{"compound": "Ni", "space_group": "Fm-3m, cubic", "expt.": "saturation moment per atom 0.6 μB (bulk)", "method": "WC", "magnetic moment per atom [μ_B/atom]": 0.6}
{"compound": "CoPtNi", "system": "(001) film, about 13 Å thick ({0001} on the underlying hexagonal axes)", "method": "PBE", "magnetic moment per atom [μ_B/atom]": 1.0}
{"compound": "FeCo3", "space_group": "Pm-3m, cubic", "system": "(111) face, 4.0 Å film", "method": "PBEsol", "magnetic moment per atom [μ_B/atom]": 1.9}
{"compound": "TiTa2NbO8", "space_group": "Imm2, orthorhombic", "method": "PBEsol", "remark": "doubtful", "magnetic moment per atom [μ_B/atom]": 0.1}
{"compound": "CrZrN2", "space_group": "P4/mmm, tetragonal", "method": "PBE", "magnetic moment per atom [μ_B/atom]": 0.7}
{"compound": "Fe2PtPd", "space_group": "Pmmm", "system": "(110) surface, 4.3 Å film", "method": "PBEsol", "magnetic moment per atom [μ_B/atom]": 1.7}
{"compound": "Co3Fe2Ni", "space_group": "Pmm2", "method": "PBE", "magnetic moment per atom [μ_B/atom]": 1.7}
{"compound": "NiSePS2", "space_group": "C2, monoclinic", "method": "PBE+D3(BJ)", "magnetic moment per atom [μ_B/atom]": 0.4}
{"compound": "Mn4Co3IrSi4", "space_group": "Pm", "method": "r2SCAN+rVV10", "magnetic moment per atom [μ_B/atom]": 1.2}
{"compound": "MnPdTe2", "space_group": "P-3m1, trigonal", "system": "(10-10) face, 3.6 Å film", "method": "LDA", "magnetic moment per atom [μ_B/atom]": 1.0}
{"compound": "L12 AlCo3", "method": "MS2", "magnetic moment per atom [μ_B/atom]": 1.0}
{"compound": "KFe2As2", "space_group": "I4/mmm", "system": "(101) surface, 7.1 Å film", "method": "PBEsol", "magnetic moment per atom [μ_B/atom]": 0.6}
{"compound": "LuCoMnSi2", "space_group": "I-4m2, tetragonal", "system": "(100) face, 7.7 Å film", "method": "r2SCAN+rVV10", "magnetic moment per atom [μ_B/atom]": 0.7}
{"compound": "Ni3PtPd2Au2", "space_group": "Fmm2, orthorhombic", "method": "PBE", "magnetic moment per atom [μ_B/atom]": 0.3}
{"compound": "L10 CoPt", "space_group": "P4/mmm", "expt.": "net moment 1.2 μB/atom", "method": "PBE", "magnetic moment per atom [μ_B/atom]": 1.1}
{"compound": "CoFe", "space_group": "Imma", "system": "(001) surface, 7.9 Å film", "method": "r2SCAN", "magnetic moment per atom [μ_B/atom]": 2.3}
{"compound": "MnTe2", "system": "(001) film, about 8 Å thick", "method": "LDA", "magnetic moment per atom [μ_B/atom]": 1.0}
{"compound": "LiCo3Fe3SiGe3", "space_group": "R3m", "method": "WC", "magnetic moment per atom [μ_B/atom]": 0.5}
{"compound": "NiFe", "space_group": "P-6m2", "system": "(11-20) surface, 4.9 Å film", "method": "r2SCAN", "magnetic moment per atom [μ_B/atom]": 1.9}
{"compound": "CrZnTe2", "space_group": "R-3m, rhombohedral", "system": "(11-20) face, 5.9 Å film", "method": "LDA", "remark": "not the ground state", "magnetic moment per atom [μ_B/atom]": 0.9}
{"compound": "VAu4", "space_group": "I4/m, tetragonal", "system": "(110) face, 9.2 Å film", "method": "PBE", "magnetic moment per atom [μ_B/atom]": 0.5}
{"compound": "bcc Fe", "system": "(001) face, 7.0 Å film", "method": "optB88-vdW", "magnetic moment per atom [μ_B/atom]": 2.5}
{"compound": "NiCu", "space_group": "C2/m", "system": "(100) surface, 8.1 Å film", "method": "PBEsol", "magnetic moment per atom [μ_B/atom]": 0.2}
{"compound": "cubic Heusler Mn3Ge", "expt.": "Mn3Ge (D0_22, I4/mmm): saturation moment per atom 0.23 μB (298 K, composition Mn3.4Ge)", "method": "PBE", "remark": "doubtful", "magnetic moment per atom [μ_B/atom]": 0.3}
{"compound": "CdCl2-type CoCl2", "system": "2D slab, 1 layer", "method": "vdW-DF-cx", "magnetic moment per atom [μ_B/atom]": 1.0}
{"compound": "CaMnFeAs2", "space_group": "I-4m2, tetragonal", "system": "(100) face, 3.8 Å film", "method": "PBEsol", "magnetic moment per atom [μ_B/atom]": 1.0}
{"compound": "MnCoO3", "space_group": "R-3, rhombohedral", "expt.": "saturation moment per atom 0.144 μB (ilmenite, extrapolated to 0 K and infinite field)", "method": "PBE", "remark": "not the ground state", "magnetic moment per atom [μ_B/atom]": 1.2}
{"compound": "NiH", "system": "(001) film, about 9 Å thick, with Co for the outermost Ni", "method": "LDA", "magnetic moment per atom [μ_B/atom]": 0.3}
{"compound": "NaMnP", "space_group": "P4/nmm, tetragonal", "system": "(100) face, 7.5 Å film", "method": "PBE", "magnetic moment per atom [μ_B/atom]": 0.7}
{"compound": "TiVO4", "space_group": "Pc, monoclinic", "system": "(010) face, 4.6 Å film", "method": "PBE", "magnetic moment per atom [μ_B/atom]": 0.2}
{"compound": "Co3Ag", "space_group": "I4/mmm", "system": "(100) surface, 5.5 Å film", "method": "r2SCAN", "magnetic moment per atom [μ_B/atom]": 1.5}
{"compound": "Cs2TiPCl", "space_group": "P-6m2, hexagonal", "system": "(11-20) face, 8.5 Å film", "method": "PBEsol", "magnetic moment per atom [μ_B/atom]": 0.2}